Simulation summary

Within r2SCAN, Pt substituting for Pd in SrPdZnGe2 (space group I-4m2) (1 in 5) is found to have a ΔE_sub of -0.17 eV.

Ti2Br3ClI2 (space group Pm) was studied in N12 (remark: doubtful: it includes the strain energy of another functional's geometry), where its formation energy equals -1.11 eV/atom.

Rh substituting for Ge (site 1 of 2) in Pt2Ge (space group P31m) (1 in 9) was studied in r2SCAN, where its near-Fermi-level density of states (DOS, window half-width ≈ 0.4 eV) equals 0.489 states/eV per atom.

A (0001)-oriented surface of intermetallic MnPt₂Al₄ (space group R3̄m, rhombohedral) (13.5 Å thin film) was studied in BEEF-vdW (remark: doubtful: it includes the strain energy of another functional's geometry), where its γ_surf equals 1.49 J m⁻².

Within HISS, a (010)-oriented surface of Pb₅S₃Te₂ (space group R3̄m, rhombohedral) (4.3 Å thin film) is found to have a calculated lowest direct bandgap of 2.068 eV.

A (110)-oriented surface of intermetallic BaCd (space group Pm3̄m, cubic) (5.9 Å thin film) was studied in r2SCAN, where its near-Fermi-level density of states (DOS, window half-width ≈ 0.2 eV) equals 1.116 states/eV per atom.

A Sr atom occupying a Ba lattice site (Sr(Ba)) in intermetallic Ba₂Mg₁₇ (space group R3̄m, rhombohedral) (on 1 of 4 sublattice sites) was studied in HSE06, where its ΔE_sub equals 0.24 eV.

Within PBEsol, a (112̄0)-oriented surface of calcium zirconium oxide (CaZrO₃) (space group R3c, rhombohedral) (5.6 Å thin film) is found to have a γ_surf of 1.18 J m⁻².

Within HSE06, YAlN2 (space group Pna21) is found to have a formation energy of -1.49 eV/atom.

A Si atom occupying a Ge lattice site (Si(Ge)) in nickel tin germanide (Ni₅SnGe) (space group P4/mmm, tetragonal) (on 1 of 4 sublattice sites) was studied in optB88-vdW (remark: doubtful: it includes the strain energy of another functional's geometry), where its ΔE_sub equals -0.80 eV.

Within PBEsol, a (010)-oriented surface of Cd₂HgSSe₂ (space group Cmc2₁, orthorhombic) (7.4 Å thin film) is found to have a γ_surf of 0.26 J m⁻².

Within PET-OMAD-S (machine-learned potential), barium zinc bismuth antimonide (BaZnBiSb) (space group I4/mmm, tetragonal) is found to have a modulus of rigidity (Hill average) of 20.61 GPa, an isotropic Young's modulus in the Voigt–Reuss–Hill (VRH) scheme of 51.78 GPa, an elastic stiffness coefficient c11 of 72.50 GPa, an elastic stiffness coefficient c12 of 34.13 GPa, an elastic stiffness coefficient c13 of 22.82 GPa and an elastic stiffness coefficient c33 of 37.56 GPa.

A P atom occupying a Si lattice site (P(Si)) (site 1 of 5) in Ti₃Si₅C₈ (space group P3m1, trigonal) (x_P = 20%) was studied in BEEF-vdW (remark: doubtful), where its total spin magnetic moment of the cell equals 0.309 μ_B and its max. atomic spin moment ms equals 0.100 μ_B.

Within r2SCAN, NaZnAsO4 (space group I-4) is found to have a lattice parameter a of 5.076 Å, a lattice constant c of 7.761 Å, a volumetric mass density of 3.775 g/cm³, a ⟨dNN⟩ of 1.831 Å and a minimum interatomic distance of 1.701 Å.

A (100)-oriented surface of magnesium cadmium sulfide (MgCdS₂) (space group P4̄m2, tetragonal) (18.3 Å thin film) was studied in HLE17, where its ionization energy equals 7.50 eV.

A C atom occupying a N lattice site (C(N)) in Ga₆NP₂As₃ (space group Pm, monoclinic) (on 1 of 4 sublattice sites) was studied in HSE06, where its ΔE_sub equals 1.66 eV.

A (112̄0)-oriented surface of manganese tin fluoride (Mn₂SnF₆) (space group P3̄1m, trigonal) (11.1 Å thin film) was studied in HSE06, where its ionization energy equals 6.52 eV.

Within r2SCAN, a (110)-oriented surface of intermetallic Rh₅Cu (space group P4/mmm, tetragonal) (5.7 Å thin film) is found to have a WF of 4.91 eV.

A (101̄0)-oriented surface of intermetallic Mg₃Ir₂PtIn₃ (space group P6̄2m, hexagonal) (19.7 Å thin film) was studied in HSE06, where its near-Fermi-level density of states (DOS, window half-width ≈ 0.2 eV) equals 0.327 states/eV per atom.

wurtzite-stannite Cu2ZnGeS4 (space group Pmn21) was studied in HSE06, where its volumetric mass density equals 4.316 g/cm³, its ⟨dNN⟩ equals 2.264 Å, its lattice parameter a equals 7.454 Å, its b-axis length equals 6.544 Å, its lattice constant c equals 6.205 Å and its average distance d_avg from Ge to the 4 nearest atoms equals 2.234 Å. Experimentally, Cu2ZnGeS4 (Pmn21) has a density of 4.35 g/cm³ (orthorhombic) and a = 7.509, b = 6.479, c = 6.192 Å (powder, on the paper's own axes).

Within r2SCAN+D3(BJ)-ATM, a Sn atom occupying a Cu lattice site (Sn(Cu)) in chalcopyrite CuAlS₂ (space group I4̄2d, tetragonal) (on 1 of 10 sublattice sites) is found to have a ΔE_sub of 3.55 eV.

CsO3Br (space group R3m) was studied in PBEsol, where its formation energy equals -0.76 eV/atom. Experimentally, it has a formation enthalpy of -376 kJ/mol (hexagonal).

A (100)-oriented surface of hafnium titanium silicide (HfTiSi₄) (space group Pmma, orthorhombic) (9.0 Å thin film) was studied in r2SCAN, where its near-Fermi-level density of states (DOS, window half-width ≈ 0.2 eV) equals 0.343 states/eV per atom.

Within HSE06, Na2PtO3 (space group C2/m) is found to have an average distance d_avg from Pt to the 6 nearest atoms of 2.047 Å.

The (10-10) surface of PbCdSe2 (space group P63mc) (11.0 Å film) was studied in rev-vdW-DF2, where its ionization energy equals 5.49 eV.

A (101)-oriented surface of intermetallic NiAu₄ (space group I4/m, tetragonal) (10.0 Å thin film) was studied in PBEsol, where its WF equals 5.14 eV.

Within r2SCAN, Ge substituting for Cu (site 3 of 3) in η2-AlCu (space group C2/m) (1 in 15) is found to have a near-Fermi-level density of states (DOS, window half-width ≈ 0.4 eV) of 0.233 states/eV per atom.

cesium rubidium silver sulfide (CsRbAg₂S₆) (space group C2, monoclinic) was studied in r2SCAN, where its volume equals 28.0 Å3/atom.

Within optB88-vdW, a Sr atom occupying a La lattice site (Sr(La)) in barium lanthanum tantalum oxide (Ba₂LaTaO₆) (space group R3̄, rhombohedral) (on 1 of 4 sublattice sites) is found to have a total spin magnetic moment of the cell of 1 μ_B and a max. atomic spin moment ms of 0.061 μ_B.

An Y atom occupying a Ba lattice site (Y(Ba)) in rhombohedral BaTiO₃ (on 1 of 7 sublattice sites) was studied in r2SCAN, where its lattice parameter a equals 5.621 Å, its lattice constant c equals 6.919 Å, its average distance from the impurity site to the 12 nearest atoms equals 2.752 Å and its change in cell volume per atom equals -3.092 %.

Within rVV10, ZrTiSe2Te2 (space group Pm) is found to have a near-Fermi-level density of states (DOS, window half-width ≈ 0.4 eV) of 0.440 states/eV per atom.

A S atom occupying a P lattice site (S(P)) (site 4 of 5) in B₆P₅Sb (space group Cm, monoclinic) (on 1 of 10 sublattice sites) was studied in LDA (remark: doubtful: it includes the strain energy of another functional's geometry), where its ΔE_sub equals 1.36 eV.